Computed values

According to DFT (r2SCAN), GeMn2Ni5 (Pbam, No. 55) has a shear modulus of 80 GPa and a Young's modulus of 208 GPa.
According to r2SCAN+U, FeCr(PO4)2 (P21/m) has a bulk modulus of 76 GPa.
At the DFT (r2SCAN) level, Cu2S2Se2SiZn (P1, No. 1) shows a bulk modulus of 79 GPa.
According to r2SCAN+U, the (010) surface of Y2W2O7 (C2/m) (remark: with the H2O split) has an adsorption energy of H2O on a metal or metalloid ion of -2.04 eV and an adsorption energy of H2O on a metal or metalloid ion less that of NH3 of -0.47 eV.
According to DFT (r2SCAN), a (110)-oriented GePtZn surface (F-43m, No. 216) has a surface energy of 1.05 J/m².
At the hybrid DFT (HSE06) level, CdGaNO (Pca21, No. 29) shows a calculated least direct gap of 1.67 eV, a density of 6.56 g/cm³ and an energy above competing phases of 114 meV/atom.
At the r2SCANh level, Au7BiO32Sr20 (I-42m, No. 121) shows a net magnetic moment of 0.00 μB per atom.
According to r2SCAN+rVV10, PdTe2 (P-3m1) (no spin) has a formation energy of -0.35 eV per atom. Experimentally, PdTe2 (P-3m1) has a formation enthalpy of -75.75 kJ/mol (298.15 K, solution calorimetry).
At the HSE06+D3 level, Au3(NO2)4(NO3)16As (P-1) shows a net magnetic moment of 0.00 μB per atom.
According to DFT (r2SCAN), FeIrO4 (I41md, No. 109) has a volume of 10.3 Å³ per atom.
At the DFT (r2SCAN) level, a (11-22)-oriented Al4Zr5 surface (P63/mcm, No. 193) shows a work function of 4.02 eV.
At the the study of a defect in HSE06 (with r2SCAN's lattice and size correction) level, interstitial F in Si(CN2)2 (Pn-3m) shows a defect's acceptor level by HSE06, above the valence-band top of 1.27 eV and a defect's deepest level by HSE06, from the nearer band edge of 1.27 eV.
At the hybrid DFT (HSE06) level, Ba6HORb2Sb5 (I4/mcm, No. 140) shows a calculated least direct gap of 1.60 eV.
According to r2SCANh, wurtz-stannite Ag2CdS4Si has a calculated least direct gap of 2.18 eV, a density of 4.52 g/cm³ and an energy above competing phases of -14 meV/atom. In experiments on Ag2CdS4Si (Pmn21), the band gap is 2.56 eV (powder, diffuse reflectance).
At the G0W0 from r2SCAN level, ordered In0.5Ga0.5Se (P3m1, No. 156) shows a calculated band gap by G0W0 of 1.18 eV.
At the r2SCAN0 level, Ba24MgO36Sr11 (Pm, No. 6) shows a density of 5.72 g/cm³ and an energy above competing phases of 45 meV/atom.
At the hybrid DFT (HSE06) level, MoN4Sr3 (C2/c, No. 15) shows a calculated band gap of 3.01 eV.
According to DFT (r2SCAN), a (101)-oriented D022 titanium trialuminide surface has a surface energy of 1.88 J/m².
At the DFT (r2SCAN) level, Zr2CdAl (P4/mmm) shows a calculated band gap of 0.00 eV.
According to DFT (r2SCAN), Mn3O8Zn2 (P63mc, No. 186) has a net magnetic moment of 0.69 μB per atom.
According to r2SCAN+rVV10, FeHfI6 (P-31c, No. 163) has a calculated band gap of 0.90 eV.
At the DFT (r2SCAN) level, Au12ZnIn3 (Pmm2) shows a bulk modulus of 128 GPa.
At the DFT (r2SCAN) level, HfO6Zr2 (Pnnm, No. 58) shows a bulk modulus of 217 GPa.
At the DFT (r2SCAN) level, Ge2Pd7Tl (I4/mmm, No. 139) shows a formation energy of -0.41 eV per atom.